We ran vdW-DF-cx on B1 rubidium chloride and found that its TO phonon frequency at Γ is 115 cm^-1. In experiments on RbCl (Fm-3m), the zone-centre TO phonon is 118 cm⁻¹ (single crystal, far-infrared absorption).
When KAsSe2 (Cc) is calculated with PBE+D3, the calculated energy band gap is 1.4 eV.
We ran optB88-vdW on TiOCl (Pmmn) and found that its Ti spin moment is 0.00 μB.
When CdI2-type palladium ditelluride is calculated with HSEsol, the lattice parameter a is 4.028 Å and the length of lattice vector c is 5.022 Å. When PdTe2 (P-3m1) is measured, a = 4.028 Å (Cd(OH)2 (C6) type).
We ran optB88-vdW on baryte (barium sulphate) and found that its lattice parameter a is 8.893 Å, its cell parameter along the b axis is 5.461 Å and its length of lattice vector c is 7.172 Å. As measured, it has a = 8.884, b = 5.457, c = 7.157 Å (diffraction, on the paper's own axes).
We ran revPBE on BiAgP2Se6 (R-3) (remark: it relaxed far from the starting structure) and found that its average volume per atom is 39 Å3/atom. Measurements on BiAgP2Se6 (R-3) find a volume of 25.30 Å³/atom (293 K, diffraction).
We ran evGW0 on SrBi2Nb2O9 (Cmc21) (on the r2SCAN structure) and found that its calculated energy band gap is 4.2 eV. When SrBi2Nb2O9 (Cmc21) is measured, the band gap is 3.43 eV (powder, UV-visible absorption edge).
We ran optB88-vdW on Bi2Pb3S6 (Cmcm) and found that its effective isotropic shear modulus μ is 12.3 GPa, its aggregate Young's modulus is 34.3 GPa, its isotropic Poisson ratio ν is 0.391, its C11 is 92.7 GPa, its C12 is 40.5 GPa and its C13 is 31.5 GPa.
When rock-salt zirconium monocarbide (Fm-3m) is calculated with BEEF-vdW, the effective isotropic shear modulus μ is 162 GPa, the aggregate Young's modulus is 392 GPa, the isotropic Poisson ratio ν is 0.205, the C11 is 463 GPa, the C12 is 101 GPa and the C13 is 101 GPa. Experimentally, it has a shear modulus of 162 GPa (298 K), a Young's modulus of 407 GPa (single crystal), a Poisson's ratio of 0.2 (single crystal, 298 K), a C11 of 472 GPa (rock salt, single crystal) and a C12 of 99 GPa (rock salt, single crystal).
We ran r2SCAN meta-GGA on baddeleyite (zirconium oxide) and found that its C44 is 86.4 GPa and its C66 is 130 GPa.
When Mg7Si4O16H2 (C2) is calculated with r²SCANh, the bulk modulus K is 150 GPa. As measured, Mg1.75SiH0.5O4 (alloy, hydrous wadsleyite, Imma) has a bulk modulus of 153 GPa (single crystal, isothermal, K' fixed at 4, high-pressure X-ray diffraction).
We ran BLYP on orthoferrite YFO and found that its Fe spin moment is 3.54 μB.
When chromium aluminium carbide MAX phase is calculated with r²SCANh, the magnetic moment is 0.0 Bohr magnetons per atom.
When RuO2 (ruthenium oxide) (Pa-3) is calculated with vdW-DF3-opt2, the average volume per atom is 9 Å3/atom. As measured, RuO2 (P42/mnm) has a volume of 10.46 Å³/atom (diffraction).
When zinc-blende mercuric selenide is calculated with PET-OMAD, harmonic, on a structure that the potential relaxed and DFT didn't (remark: without LO-TO splitting), the highest phonon wavenumber at q = 0 (without LO–TO splitting) is 125 cm^-1. Experiment gives it a highest zone-centre phonon of 133 cm⁻¹ (90 K, Raman scattering).
When tetragonal bismuthyl chloride is calculated with HSE06+D3, the lattice parameter a is 3.854 Å and the length of lattice vector c is 7.255 Å. In the lab, it shows a = 3.885, c = 7.349 Å (293 K, diffraction).